Computed values

compound, symmetry, system, experimental value, theory, remark, result
trigonal Sn4Ba3Ge2, "P-3m1, trigonal", -, -, DFT (r2SCAN), -, heat of formation -0.66 eV/atom
trigonal Mo2Fe2ZnO10, "P3m1, trigonal", -, -, r²SCAN+U, -, cell volume per atom 13.3 Å^3/atom
monoclinic AlGaB2O6, "C2/c, monoclinic", -, -, DD-RSH-CAM with spin-orbit coupling, -, computed energy band gap 8.87 eV
La2ScAlO6, P21/c, -, -, hybrid DFT (HSE06), -, computed minimum direct energy gap 5.94 eV
orthorhombic TiCa2Se4, "Immm, orthorhombic", -, -, DFT (r2SCAN), -, heat of formation -1.69 eV/atom
CoInO3, Pnma, no spin, -, r²SCAN+U, -, cell volume per atom 9.8 Å^3/atom
orthorhombic ZrCuBa2N3, "Pmma, orthorhombic", -, -, r²SCAN+rVV10, -, heat of formation -1.05 eV/atom
FeN, P63/mmc, -, FeN (F-43m): volume 9.99 Å³/atom (diffraction), DFT (r2SCAN), -, cell volume per atom 10.8 Å^3/atom
hexagonal Re3Zr3Si2B, "P-62m, hexagonal", -, -, DFT (r2SCAN), -, cell volume per atom 15.2 Å^3/atom
GaCrMoTe4, P3, -, -, r²SCAN+rVV10, the magnetic order is undecided, maximum on-site magnetic moment 3.64 μ_B; J_s 0.20 T; spin polarization ratio at the Fermi energy (absolute value) 53 %; energy of the lowest non-ferromagnetic order relative to the ferromagnetic state 0.0 meV per magnetic atom
hexagonal PI3, "P63, hexagonal", -, -, AFQMC on cohesion (against r²SCAN), -, change in cohesive energy on going from DFT to auxiliary-field QMC 0.17 eV/atom
tetragonal AlPt4Zr, "I4/mmm, tetragonal", -, -, DFT (r2SCAN), -, magnetic moment 0.00 μB per atom
NbMoO5F, Pm, -, -, r²SCAN+rVV10, -, heat of formation -2.55 eV/atom
hexagonal ScB, "P-6m2, hexagonal", -, -, DFT (r2SCAN), the magnetic order is undecided, magnetic moment 0.12 μB per atom
tetragonal GaTlSe2, "I-4m2, tetragonal", -, -, r²SCAN+rVV10, the crystal is unstable, energy released on O2 uptake 4.79 eV per molecule
tetragonal SiO2, "I-42d, tetragonal", -, -, PBE0, -, magnetic moment 0.00 μB per atom
trigonal Sn2C, "P-3m1, trigonal", -, -, DFT (r2SCAN), the magnetic order is undecided, maximum on-site magnetic moment 0.20 μ_B; J_s 0.01 T; spin polarization ratio at the Fermi energy (absolute value) 1 %
CuPtO2, Cmme, -, -, r²SCAN+U, -, D_calc 10.14 g cm⁻³
rhombohedral Be6MgC2N2, "R3m, rhombohedral", -, -, DFT (r2SCAN), -, magnetic moment 0.00 μB per atom
hexagonal Sn4Au3Na, "P63mc, hexagonal", -, -, DFT (r2SCAN), -, heat of formation -0.19 eV/atom
Mn2IF3, Pc, -, -, r²SCAN+U, -, maximum on-site magnetic moment 4.15 μ_B; J_s 0.00 T; energy of the lowest non-ferromagnetic order relative to the ferromagnetic state -12.6 meV per magnetic atom
trigonal SnZn2Zr2, "P-31m, trigonal", -, -, DFT (r2SCAN), -, cell volume per atom 19.0 Å^3/atom
triclinic NiCu3O4, "P-1, triclinic", -, -, r²SCAN+U, -, heat of formation -0.90 eV/atom
Na2B6Se3, R-3c, -, -, DFT (r2SCAN), -, K_0 46 GPa